Simulation summary

When VBi2Te5 (P-1) is calculated with r2SCAN+rVV10, the density ρ is 7.15 g/cm3, the E_hull (compound itself excluded from the hull) is 51 meV per atom, the cohesive energy is 3.14 eV atom⁻¹ and the total DOS at the Fermi energy is 0.15 per eV per atom.
When Bi2AlNd (Cmcm) is calculated with r2SCAN+rVV10, the average volume per atom is 29.3 Å³/atom.
When MgAl3GeN5 (R3m) is calculated with DFT (r2SCAN), the theoretical electronic band gap is 2.29 eV.
When Fe3Li2N3 (Cm) is calculated with DFT (r2SCAN), the K0 is 126 GPa.
We ran DFT (r2SCAN) on GaZnMn6Nb6Si4 (Pmm2) and found that its theoretical electronic band gap is 0.00 eV.
When ThMnSiTe (Pmmn) is calculated with r2SCAN+rVV10, the ΔEf is -0.66 eV atom⁻¹.
When GaAgS2 (I4/mcm) is calculated with hybrid DFT (HSE06), the theoretical electronic band gap is 1.77 eV. When GaAgS2 (I-42d) is measured, the band gap is 2.65 eV.
We ran HSE06+D3 on Sn7Sc4Sb4S24 (C2/m) and found that its theoretical electronic band gap is 0.88 eV.
We ran r2SCAN+rVV10 on AlInCuTe4 (P2221) and found that its average volume per atom is 31.4 Å³/atom.
When Ru4Si3 (Pnma) is calculated with DFT (r2SCAN), the shear modulus is 116 GPa and the modulus of elasticity is 302 GPa.
We ran DFT (r2SCAN) on InNiPt2 (I4/mmm) and found that its average volume per atom is 15.3 Å³/atom.
When BiNi2Mn (Pmna) is calculated with r2SCAN+rVV10, the average volume per atom is 17.8 Å³/atom.
We ran DFT (r2SCAN) on HfCr2GeSe6 (Fdd2) and found that its theoretical electronic band gap is 0.64 eV.
When NiSiB2O6 (R-3) is calculated with hybrid DFT (HSE06), the average volume per atom is 8.1 Å³/atom.
We ran DFT (r2SCAN) on a (100) slab of Fe3MnV4 (P-4m2) and found that its surface formation energy is 2.44 J m⁻².
When SrLiP (Pnma) is calculated with DD-RSH-CAM with spin-orbit coupling, the theoretical electronic band gap is 2.12 eV.